{"formula": "face-centered cubic platinum", "xc": "r²SCAN+rVV10", "bulk modulus B_0 [GPa]": 283, "lab value": "bulk modulus 277 GPa (equation of state from compression to 100 GPa)"}
{"formula": "AlGa2PAs2", "sg": "Imm2", "xc": "GGA-PBE", "bulk modulus B_0 [GPa]": 68}